DFT results

We ran HSE06 on Na2CaGeO4 (I-4) and found that its volume per atom is 15.2 Å^3/atom. When InRh3Te2S3 (P2_12_12_1) is calculated with r2SCAN+rVV10, the bulk modulus B0 is 128 GPa. We ran r2SCAN+rVV10 on Sc3Te3Se (I4_132) and found that its rigidity modulus is 37 GPa and its Young's modulus is 89 GPa. When Cs2CaF4 (I4/mmm) is calculated with an estimate of Ce³⁺'s light (PBEsol ΔSCF and a learned potential's force constants), the estimated Ce³⁺ Stokes shift is 0.24 eV and the predicted full width at half maximum of each of the two Ce³⁺ emission sub-bands at 300 K is 197 meV. We ran r2SCAN on the (10-10) facet of B6O3N4 (P31m) and found that its surface formation energy is 2.63 J/m². We ran HSE06 on neodymium zirconium oxide (Fd-3m) (remark: 4f levels left out) and found that its calculated minimum direct energy gap is 5.16 eV. When gallium monoselenide (C2/m) is calculated with HSE06, the calculated band-gap energy is 2.16 eV. In the lab, GaSe (layered) shows a band gap of 2.05 eV. When CuAl2PN4 (I-4) is calculated with DD-r2SCANH with spin-orbit coupling, the calculated band-gap energy is 4.07 eV.